## cubic scandium nitride, at 15 GPa
r²SCAN results
cell volume per atom: 11 Å³ per atom
measured: ScN (Fm-3m) at ambient pressure: volume 10.94 Å³/atom (diffraction)

## GeSc₄Te₇ (P3̄m1)
vdW-DF-cx results
cell volume per atom: 29 Å³ per atom